Experiment gives undoped GaP (F-43m) a band gap of 2.26 eV (300 K). Within HSE12, substitutional Se on the Ga site in zinc blende gallium monophosphide (Se doping level: 6.25%) (remark: doubtful) is found to have a calculated width of the largest electronic gap close to EF of 0.817 eV.